{"compound": "BaCu2Si", "space_group": "No. 59", "system": "(100)-oriented surface, 4.2 Å thick", "method": "r2SCAN", "work function [eV]": 2.9}
{"compound": "V2IrC", "system": "slab cut parallel to the (11-20) plane, roughly 7 angstroms thick, using the ordered phase's crystallographic axes, outermost iridium atoms replaced by cobalt", "method": "PBEsol", "density of states within about 0.2 eV of the Fermi level [states/eV per atom]": 1.035, "spin polarisation near the Fermi level [%]": -3.34, "largest spin moment on one atom [μB]": 0.568}
{"compound": "TiTaIr2Co4", "space_group": "No. 99", "system": "substitutional Fe impurity at the Ir site (Fe_Ir), 1/8 substitution", "method": "r2SCAN", "lattice constant a [Å]": 3.792, "lattice constant c [Å]": 7.123, "change in volume per atom [%]": 1.853}
{"compound": "PbPoMnO6", "space_group": "P312", "system": "neutral O interstitial, 27-atom cell", "method": "r2SCAN", "net spin moment of the cell [μB]": 11, "largest spin moment on one atom [μB]": 2.726}
{"compound": "Zr2Ta2Se7S", "space_group": "No. 6", "system": "near pair", "method": "r2SCAN+D3(BJ)", "shortest distance between the two S atoms [Å]": 3.620}
{"compound": "NbPt3", "space_group": "Pmmn", "method": "r2SCAN", "volume [Å³ per atom]": 16, "expt.": "NbPt3 (P21/m): volume 15.35 Å³/atom (diffraction)"}
{"compound": "cubic spinel CdIn2O4", "system": "substitutional Co impurity at the In site (Co_In), 1/8 substitution", "method": "PBEsol", "substitution energy [eV]": 2.1}
{"compound": "Ge2STe", "space_group": "No. 9", "method": "HISS+SOC", "calculated widest gap near the Fermi level [eV]": 0.717, "calculated gap between filled and empty levels [eV]": 0.717}
{"compound": "Zr2S3", "space_group": "No. 163", "system": "neutral Zr vacancy (V_Zr) (site 1 of 3), 40-atom supercell", "method": "optPBE-vdW", "density of states within about 0.4 eV of the Fermi level [states/eV per atom]": 0.394}
{"compound": "α-Nb2C", "space_group": "No. 62", "system": "substitutional Ti impurity at the Nb site (Ti_Nb) (site 2 of 2), 1/16 substitution", "method": "MACE-MPA-0 (machine-learned potential)", "substitution energy [eV]": -0.3}
{"compound": "Pb3TiSn2O9", "space_group": "No. 156", "system": "neutral Sn vacancy (V_Sn) (site 1 of 2), 30-atom supercell", "method": "HSE06", "remark": "doubtful: the moment doesn't fit the electron count, so bands are partly filled on this k-mesh", "calculated widest gap near the Fermi level [eV]": 1.584, "calculated gap between filled and empty levels [eV]": 0.000, "net spin moment of the cell [μB]": 2.5, "largest spin moment on one atom [μB]": 0.743}
{"compound": "gray tin (Sn)", "system": "substitutional Ir dopant (Ir_Sn), 1/32 substitution", "method": "r2SCAN", "substitution energy [eV]": 1.4}